Calculated properties

- CsZnF3 (space group Pm-3m): DFT-HSE06 atomic volume 15.3 Å3/atom
- Fe5CoGa2 (space group Pbam), -1.5% uniaxial strain along [100]: DFT-PBEsol atomic volume 11.5 Å3/atom
- monoclinic intermetallic Y3ScPt4Ag4 (space group Cm), +2.4% uniaxial strain along [100]: DFT-HSE06 atomic volume 20.0 Å3/atom
- rorisite (CaFCl), +1.2% biaxial strain in the (001) plane: DFT-PBEsol atomic volume 16.8 Å3/atom; vs experiment: unstrained CaFCl (P4/nmm): volume = 17.23 Å³/atom (diffraction)
- D019 Fe3Ga, +3% biaxial strain in the (0001) plane: CHGNet 0.3.0 (machine-learned potential) atomic volume 12.5 Å3/atom; vs experiment: unstrained Fe3Ga (Pm-3m): volume = 12.67 Å³/atom (diffraction)
- Se (space group P-1), at 1 GPa: DFT (LDA) atomic volume 25.6 Å3/atom; vs experiment: Se (P21/c) at ambient pressure: volume = 29.25 Å³/atom (150 K, diffraction)
- orthorhombic yttrium nickel palladium silicide (Y2NiPdSi) (space group Imm2): PET-OMat-S (machine-learned potential) atomic volume 19.2 Å3/atom
- rhombohedral Fe (space group R-3m): DFT-r2SCAN atomic volume 9.9 Å3/atom; vs experiment: Fe (Im-3m): volume = 11.84 Å³/atom (diffraction)
- tetragonal intermetallic TaCo2Al5 (space group I4/mmm), at 3 GPa: DFT-HSE06 atomic volume 13.2 Å3/atom
- triclinic C10H8Br2Cl2As2Pt (space group P-1): rVV10 atomic volume 13.9 Å3/atom
- Zr4Ir2Co (space group R-3m): DFT-r2SCAN atomic volume 19.4 Å3/atom
- RbMgNaTe2 (space group I-4m2): TM atomic volume 33.6 Å3/atom
- triclinic C10H12N2O4 (space group P-1): r2SCAN+D3(BJ) atomic volume 8.5 Å3/atom; vs experiment: volume = 9.23 Å³/atom (294 K, diffraction)
- B2 NiMn: MEAM (force field) atomic volume 11.7 Å3/atom; vs experiment: volume = 13.23 Å³/atom (diffraction)
- Mn3FeB3 (space group Cmcm): DFT-PBE atomic volume 8.7 Å3/atom
- rhombohedral hafnium indium nitride (Hf5In2N3) (space group R-3m): DFT-HSE06 atomic volume 15.7 Å3/atom
- monoclinic InSbCl6 (space group C2/m): PET-MAD-S 1.6 (machine-learned potential) atomic volume 29.4 Å3/atom
- tetragonal Ba2NiGe2O7 (space group P-42_1m): DFT-r2SCAN atomic volume 16.3 Å3/atom
- tetragonal Pb2LiCuS2F2 (space group P-4m2): DFT-r2SCAN atomic volume 17.2 Å3/atom
- tetragonal ordered Zn0.8Hg0.2O (space group I4/m): SevenNet-0 (machine-learned potential) atomic volume 11.3 Å3/atom
- tetragonal Cu2CaGeTe4 (space group I-42m): DFT-r2SCAN atomic volume 30.4 Å3/atom
- monoclinic cobalt palladium iridium germanide (CoPd2IrGe8) (space group C2): DFT-PBEsol atomic volume 16.1 Å3/atom
- monoclinic Ba2Si3O8 (space group P2_1), +1.5% biaxial strain in the (001) plane: rigid-ion Morse (force field) atomic volume 16.4 Å3/atom; vs experiment: unstrained Ba2Si3O8 (P21): volume = 15.67 Å³/atom (diffraction)
- orthorhombic intermetallic La2Rh2PdSn3 (space group Amm2), -1% biaxial strain in the (001) plane: DFT-r2SCAN atomic volume 23.4 Å3/atom